Simulation summary

According to r2SCAN meta-GGA, VInO4-III ((100) in-plane biaxial strain of -0.75%) has an average volume per atom of 13 A^3/atom. Measurements on unstrained VInO4 (Cmcm) find a volume of 13.53 Å³/atom (diffraction). According to DFT (PBEsol), α-quartz GeO2 ((0001) in-plane biaxial strain of +3%) has an average volume per atom of 14 A^3/atom. When unstrained GeO2 (P3121) is measured, the volume is 13.54 Å³/atom (298 K, diffraction). According to SevenNet-l3i5+D3(BJ) (machine-learned potential), the cesium thallium chloride Cs4TlCl5 (I4, No. 79) (uniaxial strain ε = -1.2% along [100]) has an average volume per atom of 40 A^3/atom. According to DFT (PBEsol), ZnAgSbO4 (I-4, No. 82) has an average volume per atom of 16 A^3/atom.